DFT results

- HfNbN2 in P-6m2: MACE-MPA-0 (machine-learned potential) volume 13 Å³ per atom
- CuAu-type copper indium selenide, +1% (001) biaxial strain: PBEsol+D3 lowest optical phonon at the zone centre (negative if imaginary) 49.85 cm⁻¹
- PdCu2O4 in I41/a: PBEsol energy of formation -0.5 eV per atom
- HfSnO4 in I-4: PBE density 3.370 g/cm³, mean distance to the nearest neighbour 1.939 Å, lattice constant a 6.302 Å, lattice constant c 8.963 Å, mean distance from the O site to its 2 nearest neighbours 1.942 Å
- Sr2LaTaAs4 in C2/m: PBE density 6.181 g/cm³, mean distance to the nearest neighbour 2.839 Å, lattice constant a 14.49 Å, lattice constant b 4.122 Å, lattice constant c 7.266 Å, β of the conventional cell 100.3 °
- 8H-ZnS in P63mc, -0.8% biaxial strain in the (0001) plane: PET-OMAD-S (machine-learned potential) volume 19 Å³ per atom [measured: unstrained ZnS (8-layer polytype, P63mc): volume = 19.71 Å³/atom (diffraction)]
- lithium iodide in Fm-3m: PET-OMat-S (machine-learned potential) volume 27 Å³ per atom [measured: volume = 27.00 Å³/atom (diffraction)]
- ScTi6Ta in P-6m2: LDA volume 17 Å³ per atom
- zinc-blende GaBi in F-43m, +1.6% uniaxial strain along [001], other dimensions held: r²SCAN (remark: doubtful: the k-mesh, or the interpolation on it, may be too coarse) density of states within about 0.2 eV of the Fermi level 0.071 states/eV per atom
- Sr2ScNbO6 in Amm2: WC energy of formation -3.3 eV per atom
- PdCoGe4 in R-3m, under 10 GPa pressure: PBEsol density of states within about 0.2 eV of the Fermi level 0.282 states/eV per atom
- TaSTe in P-6m2: r²SCAN+rVV10 volume 23 Å³ per atom
- SnSb2O6 in R3: HSE06@PBE calculated band gap 2.3 eV
- NbTi2MoS8 in P-6m2, +0.8% axial strain in the [11-20] direction: PBE+D3(BJ) volume 18 Å³ per atom
- ordered In0.6Al0.4As in Imm2: PBEsol volume 26 Å³ per atom
- InCoO2 in P41212: r²SCAN net moment 0.0 μB per atom
- Sn2OF2 in C2/m, -1.5% axial strain in the [001] direction: LDA (remark: doubtful: the k-points may have missed a band edge, or a crossing of bands) hole mass (harmonic mean over directions) 0.859 m_e
- ordered Sn0.5Si0.5O2 in F-43m: SevenNet-0 (machine-learned potential) longitudinal speed of sound in a polycrystal 7.232 km/s, transverse speed of sound in a polycrystal 3.049 km/s, elastic Debye temperature 361.7 K
- Sn2Ge3Pb3 in Pm: SevenNet-0 (machine-learned potential) bulk modulus 37 GPa
- TiSnSSe3, isolated sheet, +3% uniaxial strain along the shortest lattice vector: r²SCAN transverse strain in the plane -0.971 %
- ordered ZnS0.8Te0.2 in R-3m: PET-MAD-S 1.6 (machine-learned potential) lowest optical phonon at the zone centre (negative if imaginary) 13.78 cm⁻¹
- Pt2CuAl in P4/mmm, +3.6% uniaxial strain along [001]: MACE-MPA-0 (machine-learned potential) volume 14 Å³ per atom
- PtNiSi2 in Pmn21, +1.6% (100) biaxial strain: MACE-MPA-0 (machine-learned potential) energy relative to the unstrained cell 3.835 meV/atom, mean in-plane stress, positive in tension 2.767 GPa
- TaRu3 in Pm-3m, +1.5% uniaxial strain along [110]: PBEsol lowest optical phonon at the zone centre (negative if imaginary) 121.5 cm⁻¹